Simulation summary

r2SCAN+U predicts that lithium hexafluoromanganate(IV) (P321) (remark: the magnetic order is undecided) has a largest atom-resolved magnetic moment of 2.50 μ_B, a μ0M of 0.38 T and a ferromagnetic stabilization energy relative to the lowest competing magnetic order of 0.0 meV per magnetic atom. DFT (r2SCAN) predicts that HfZr2Sb3 (Cmcm) (remark: the magnetic order is undecided) has a largest atom-resolved magnetic moment of 0.04 μ_B, a μ0M of 0.02 T, a spin polarization ratio at the Fermi energy (absolute value) of 16 % and a ferromagnetic stabilization energy relative to the lowest competing magnetic order of 0.0 meV per magnetic atom. DFT (r2SCAN) predicts that Sr2Ir3Pt (R-3m) has a largest atom-resolved magnetic moment of 0.25 μ_B, a μ0M of 0.07 T, a spin polarization ratio at the Fermi energy (absolute value) of 7 % and a ferromagnetic stabilization energy relative to the lowest competing magnetic order of 5 meV per magnetic atom. DFT (r2SCAN) predicts that LiYCu2O4 (P4/mmm) has a largest atom-resolved magnetic moment of 0.48 μ_B, a μ0M of 0.00 T and a ferromagnetic stabilization energy relative to the lowest competing magnetic order of -42 meV per magnetic atom. DFT (r2SCAN) gives UBe16C9 (P63/mmc) (remark: the magnetic order is undecided) a largest atom-resolved magnetic moment of 1.31 μ_B, a μ0M of 0.10 T and a spin polarization ratio at the Fermi energy (absolute value) of 40 %. DFT (r2SCAN) gives Sm3Er3Tl2 (Im-3m) (remark: 4f moments left out) a largest atom-resolved magnetic moment of 0.36 μ_B, a μ0M of 0.15 T, a spin polarization ratio at the Fermi energy (absolute value) of 15 % and a ferromagnetic stabilization energy relative to the lowest competing magnetic order of 11 meV per magnetic atom. DFT (r2SCAN) gives Ba3FeN3 (P63/m) a largest atom-resolved magnetic moment of 1.56 μ_B, a μ0M of 0.00 T and a ferromagnetic stabilization energy relative to the lowest competing magnetic order of -53 meV per magnetic atom. DFT (PBEsol) gives Sr2TcRh4B4 (Fmmm) (remark: the magnetic order is undecided) a largest atom-resolved magnetic moment of 0.26 μ_B, a μ0M of 0.00 T, a spin polarization ratio at the Fermi energy (absolute value) of 0.0 % and a ferromagnetic stabilization energy relative to the lowest competing magnetic order of -3 meV per magnetic atom. DFT (r2SCAN) predicts that V3Fe3C (Fd-3m) has a largest atom-resolved magnetic moment of 2.50 μ_B, a μ0M of 0.67 T, a spin polarization ratio at the Fermi energy (absolute value) of 6 % and a ferromagnetic stabilization energy relative to the lowest competing magnetic order of 90 meV per magnetic atom. DFT (PBE) gives triiron silicide (Pm-3m) a largest atom-resolved magnetic moment of 2.13 μ_B, a μ0M of 1.59 T, a spin polarization ratio at the Fermi energy (absolute value) of 71 % and a ferromagnetic stabilization energy relative to the lowest competing magnetic order of 32 meV per magnetic atom. Experiment gives Fe3Si (D0_3 (AlFe3 type), Fm-3m) an ordered moment of 2.2 μB (for Fe, 0 K, C site). Experiment gives Fe3Si (Fm-3m) a saturation magnetisation of 1.24 T. r2SCAN+U predicts that lithium chromite (P4/mmm) has a largest atom-resolved magnetic moment of 2.31 μ_B, a μ0M of 0.00 T and a ferromagnetic stabilization energy relative to the lowest competing magnetic order of -164 meV per magnetic atom. Experiment gives LiCrO2 (R-3m) an ordered moment of 2.68 μB (for Cr, neutron diffraction). r2SCAN+U gives LiNi3O4 (Cmmm) (remark: the magnetic order is undecided) a largest atom-resolved magnetic moment of 1.67 μ_B, a μ0M of 0.17 T, a spin polarization ratio at the Fermi energy (absolute value) of 99 % and a ferromagnetic stabilization energy relative to the lowest competing magnetic order of -47 meV per magnetic atom.